compound & space group & system & theory & result & experiment \\
\hline
Ba$_{16}$Ag$_{15}$Sb$_{15}$PH & Amm2 & - & HSEsol & volume 30.3 Å³/atom & - \\
Sc$_{3}$InZr$_{2}$N$_{6}$ & P$\bar{3}$m1 & - & r2SCAN & formation energy -1.72 eV/atom & - \\
WIr & P2/m & - & PBEsol & volume 14.8 Å³/atom & WIr (Pmma): volume = 14.78 Å³/atom (diffraction) \\
SrHfF$_{6}$ & Fm$\bar{3}$m & - & r2SCAN & magnetic moment 0.00 μB/atom & - \\
Ge$_{2}$As$_{2}$O$_{7}$ & P$\bar{1}$ & - & r2SCAN & bulk modulus 10 GPa & - \\
CsRbIn$_{2}$F$_{6}$ & Pc & - & r2SCAN+rVV10 & theoretical band gap 4.03 eV & - \\
tungsten sulfide selenide & P$\bar{3}$m1 & (0001) facet & r2SCAN+D4 & surface energy 0.17 J/m2 & - \\
LaB5C3NH3 & Cm & - & HSE06 & theoretical least direct gap 1.86 eV; theoretical band gap with spin-orbit coupling 1.18 eV; density 3.42 g/cm³; energy above competing phases 104 meV/atom & - \\
GdHf3Ti7TaO24 & Pm & - & r2SCAN & formation energy -3.45 eV/atom & - \\
La$_{2}$Ta$_{3}$Nb$_{3}$O$_{18}$ & P$\bar{6}$ & - & r2SCAN & mean surface energy of the equilibrium shape 0.43 J/m²; flatness of the equilibrium shape 1; elongation of the equilibrium shape 2.08; formation energy of a 5 nm particle -2.871 eV per atom & - \\
Y$_{2}$Al$_{25}$N$_{27}$ & F222 & - & HSE06 & theoretical band gap 3.71 eV & - \\
CsAsSe$_{2}$ & C2/c & substitutional Ge on the As site & the study of a defect (r2SCAN, against HSE06's band edges, with one trapped carrier's self-interaction removed) & dopant's formation energy in mid-gap 0.88 eV & - \\